Simulation summary

Compound; Space group; Case; Method; Remark; Result; observed
K4ZnAs2; R-3m, no. 166; -; PBEsol; -; "density ρ 2.473 g/cm³; avg. NN distance rNN 2.896 angstrom; unit cell dimension a 5.688 angstrom; length of lattice vector c 26.72 angstrom; mean distance between the zinc site and the 2 closest atoms 2.291 angstrom"; a = 5.753, c = 26.866 Å (293 K, diffraction)
Sr6N2BiAs; Fm-3m, no. 225; -; HSE06@PBE; -; computed Eg 1.3 eV; -
Y2PbSnO6; R32, no. 155; -; PBEsol; -; enthalpy of formation -2.3 eV/atom; -
Re4S4Se3Te; P3m1, no. 156; -; PBE+D3(BJ); -; "density of electronic states g(E) within roughly 0.4 eV on either side of the Fermi level 0.775 states/eV per atom; degree of spin polarisation around EF 7.98 %; largest single-site spin moment (m_max) 0.364 μB"; -
fluorite-type NiSi2; -; +5.4% shear, axes [001] and [110]; PET-OMat-S (machine-learned potential); -; lowest optical phonon frequency at Γ (imaginary shown as negative) 273.9 cm-1; -
CuGe2SnO5; P3m1; -0.75% uniaxial strain along [1-100]; rev-vdW-DF2; -; cell volume per atom 15 Å^3/atom; -
NiAs2O4; P42/mbc; -; r²SCAN; -; magnetization M 0.0 μB/atom; -
SrZnH2F2; Cmmm, no. 65; -; PBEsol; without LO-TO splitting; highest Γ-point phonon frequency 1274 cm-1; -